Simulation summary

Crystal & Symmetry & System & Functional & Remark & Result & measured \\
\hline
Mg2GeSe4 & Fd-3m & - & GGA-PBEsol & - & lowest ω$_{opt}$(Γ) (< 0 if imaginary) 51.50 cm⁻¹ & - \\
NaInTiF$_6$ & P312 & - & HISS & - & lowest ω$_{opt}$(Γ) (< 0 if imaginary) 44.25 cm⁻¹ & - \\
Sc$_3$WRu$_4$ & P4/mmm & - & SevenNet-0 (machine-learned potential) & - & lowest ω$_{opt}$(Γ) (< 0 if imaginary) 48.98 cm⁻¹ & - \\
InAl$_4$BP$_6$ & P3m1 & - & GFN1-xTB (tight binding) & - & lowest ω$_{opt}$(Γ) (< 0 if imaginary) 35.03 cm⁻¹ & - \\
ordered BeZn$_{1.5}$Cd$_{0.5}$SeTe$_2$ & C2 & uniaxial strain ∥ [100]: +2% & HSE06 hybrid DFT & - & lowest ω$_{opt}$(Γ) (< 0 if imaginary) 47.97 cm⁻¹ & - \\
Ta$_2$W$_2$Nb & I4mm & - & r2SCAN meta-GGA & - & lowest ω$_{opt}$(Γ) (< 0 if imaginary) 73.54 cm⁻¹ & - \\
Ni$_3$Si & Pm-3m & sheared by +2.25% between the [110] and [001] axes & GGA-PBEsol & - & lowest ω$_{opt}$(Γ) (< 0 if imaginary) 203.8 cm⁻¹ & - \\
CsScTe$_2$ & R-3m & - & GGA-PBEsol & - & lowest ω$_{opt}$(Γ) (< 0 if imaginary) 55.38 cm⁻¹; average lattice thermal conductivity at 300 K 2.049 W/mK; phonon thermal conductivity κ$_{ph}$ in the plane normal to c at 300 K 2.144 W/mK; c-axis κ$_{lat}$ at 300 K 1.859 W/mK; Tr(κ$_L$)/3 at 300 K with zero isotopic mass variance 2.061 W/mK & - \\
ordered Cd$_{0.6}$Zn$_{0.4}$Se$_{0.6}$S$_{0.2}$Te$_{0.2}$ & Cm & uniaxial strain ∥ [010]: +2% & CHGNet 0.3.0+D3(BJ) (machine-learned potential) & - & lowest ω$_{opt}$(Γ) (< 0 if imaginary) 18.83 cm⁻¹ & - \\
ordered LaSn$_{0.25}$Ge$_{0.75}$ & Cm & biaxially strained by -1% in the (010) plane & r2SCAN meta-GGA & - & lowest ω$_{opt}$(Γ) (< 0 if imaginary) 62.20 cm⁻¹ & - \\
CuGaSn$_2$O$_6$ & R3 & - & MACE-MPA-0 (machine-learned potential) & - & lowest ω$_{opt}$(Γ) (< 0 if imaginary) 59.31 cm⁻¹ & - \\
Ba3MgN2O & P4/mmm & - & r2SCAN meta-GGA & - & lowest ω$_{opt}$(Γ) (< 0 if imaginary) 39.55 cm⁻¹ & - \\
MgAlIn$_2$ & I-4m2 & - & HSE06 hybrid DFT & - & lowest ω$_{opt}$(Γ) (< 0 if imaginary) 84.46 cm⁻¹ & - \\
Cu$_2$In & C2/c & - & HSE06 hybrid DFT & - & lowest ω$_{opt}$(Γ) (< 0 if imaginary) 49.04 cm⁻¹ & - \\
AuPt$_2$Zn & P4/mmm & - & GGA-PBEsol & - & lowest ω$_{opt}$(Γ) (< 0 if imaginary) 88.34 cm⁻¹ & - \\
Al2S2ClBr & Cm & +2.4% biaxial strain in the (010) plane & HSE06+D3 & - & lowest ω$_{opt}$(Γ) (< 0 if imaginary) 49.06 cm⁻¹ & - \\
MnPb$_4$ & Im-3m & - & MACE-MPA-0 (machine-learned potential) & - & lowest ω$_{opt}$(Γ) (< 0 if imaginary) -30.61 cm⁻¹ & - \\
BaRhAsO$_6$ & P312 & - & r2SCAN meta-GGA & - & lowest ω$_{opt}$(Γ) (< 0 if imaginary) 90.90 cm⁻¹ & - \\
InO & I4/mmm & - & r2SCAN meta-GGA & - & lowest ω$_{opt}$(Γ) (< 0 if imaginary) 135.5 cm⁻¹ & - \\
CaSnP2O8 & C2/m & - & GGA-PBEsol & - & lowest ω$_{opt}$(Γ) (< 0 if imaginary) 28.85 cm⁻¹; orientationally averaged electronic relative permittivity ε$_r$,∞ 3.051; orientationally averaged refractive index in the long-wavelength limit 1.747 & - \\
GaBiO$_4$ & Cmmm & - & BEEF-vdW & doubtful & lowest ω$_{opt}$(Γ) (< 0 if imaginary) 86.35 cm⁻¹ & - \\
Ba2Cu3 & R-3m & - & HSE06 hybrid DFT & - & lowest ω$_{opt}$(Γ) (< 0 if imaginary) 57.86 cm⁻¹ & - \\
CaH4Se2Br2 & C2/m & - & AM05 & - & lowest ω$_{opt}$(Γ) (< 0 if imaginary) -238.7 cm⁻¹ & - \\
θ-TaN & P-6m2 & (10-10) biaxial strain, ε$_∥$ = +1.5%, ε$_⊥$ = 0 & PET-MAD-S 1.6 (machine-learned potential) & - & lowest ω$_{opt}$(Γ) (< 0 if imaginary) 451.0 cm⁻¹ & - \\
Hf$_4$AsSnN$_2$ & P-6m2 & - & PET-OMat-S (machine-learned potential) & - & lowest ω$_{opt}$(Γ) (< 0 if imaginary) 66.57 cm⁻¹ & - \\
Mg$_2$TiCu & I4/mmm & - & HSE06 hybrid DFT & - & lowest ω$_{opt}$(Γ) (< 0 if imaginary) 85.58 cm⁻¹ & - \\
Ba2SnS4 & Ama2 & - & MACE-MPA-0 (machine-learned potential) & - & lowest ω$_{opt}$(Γ) (< 0 if imaginary) 22.62 cm⁻¹ & - \\
Au2InAlS2Se2 & P1 & - & HISS & - & lowest ω$_{opt}$(Γ) (< 0 if imaginary) 40.16 cm⁻¹ & - \\
PtPbBiO6 & P312 & - & HSE06 hybrid DFT & - & lowest ω$_{opt}$(Γ) (< 0 if imaginary) 84.11 cm⁻¹ & - \\
gamma-GaSe & R3m & -0.8% uniaxial strain along [11-20] & HSE06+D3 & - & lowest ω$_{opt}$(Γ) (< 0 if imaginary) 57.55 cm⁻¹ & - \\
AlGaN2 & R3m & +0.8% biaxial strain in the (0001) plane & r2SCAN meta-GGA & - & lowest ω$_{opt}$(Γ) (< 0 if imaginary) 118.5 cm⁻¹; orientationally averaged electronic relative permittivity ε$_r$,∞ 4.841; orientationally averaged refractive index in the long-wavelength limit 2.200; linear birefringence (e-ray index minus o-ray index) -0.020 & Al0.5Ga0.5N (alloy, P63mc): electronic permittivity 4.4 (film, in the basal plane, infrared ellipsometry) \\
ordered In$_{0.6}$Al$_{0.4}$Sb$_{0.2}$As$_{0.8}$ & R3m & - & r2SCAN meta-GGA & - & lowest ω$_{opt}$(Γ) (< 0 if imaginary) 29.87 cm⁻¹; average lattice thermal conductivity at 300 K 10.62 W/mK; phonon thermal conductivity κ$_{ph}$ in the plane normal to c at 300 K 13.14 W/mK; Tr(κ$_L$)/3 at 300 K with zero isotopic mass variance 10.64 W/mK & - \\